DFT results

compound  symmetry  system  functional  remark  result  measured
Cs2SiF6  Fm-3m  -  HSE06  without LO-TO splitting  highest optical phonon frequency at Γ 722 1/cm  highest zone-centre phonon 723 cm⁻¹ (powder, infrared absorption in Nujol mull)
potassium iron zinc arsenide (KFeZnAs2)  I-4m2, no. 119  -  r²SCAN  -  energy relative to competing phases -18 meV per atom  -
orthorhombic silicon(IV) sulfide  -  -  r²SCAN  -  net spin moment 0.00 μB per atom  -
Ho4O5Cl2  R-3m, no. 166  -  r2SCAN+D4  -  volume 16.2 Å³ per atom  -
lithium silver iodide (LiAgI2)  Pna21, no. 33  -  r2SCAN+rVV10  -  net spin moment 0.00 μB per atom  -
CaCd3Ge4P8  P-4  -  a learned potential, quasi-harmonic to first order, on a structure that the potential relaxed and DFT didn't  -  coefficient of linear thermal expansion parallel to c at 300 K (machine learning force field) -11.2 ppm/°C  -
intermetallic CaMg4Hg  Cmcm, no. 63  -  r²SCAN  -  width of the spectral range with hyperbolic behavior 0.00 eV; C* value in CIELAB colour space 2; CIELAB L* 89; CIELAB a* 1; CIELAB yellow-blue coordinate b* -2; minimum plasma energy over polarizations 4.31 eV  -
scandium nickel phosphide (ScNiP)  F-43m, no. 216  -  HSE06  -  calculated band gap 0.89 eV  -
CsNbO2F2  P31m, no. 157  -  r²SCAN  -  E_f -3.14 eV per atom  -
BaCdAsI  P-3m1, no. 164  temperature: 300, bands: hse06, carriers: electrons, doping: 19  AMSET (r2SCAN's bands fitted to HSE06's, with spin-orbit coupling)  -  AMSET-calculated electron mobility μe at 300 K 168 cm²/Vs; μe (AMSET, 300 K, second-best axis) 252 cm²/Vs; ratio of POP to total scattering rate for electrons in the pristine crystal at T = 300 K 96 %; inverse electron lifetime due to polar phonons in the impurity-free crystal at 300 K 58.3 per ps; electron mobility at n = 10¹⁹ cm⁻³ and 300 K (AMSET) 240 cm²/Vs; electrical conductivity σ calculated with AMSET for 10¹⁹ cm⁻³ electron doping at 300 K 384 S/cm  -
cubic LuCu5  -  -  r²SCAN  -  volume 13.7 Å³ per atom  -
LaTcRu  Imma  -  r²SCAN  -  net spin moment 0.00 μB per atom  -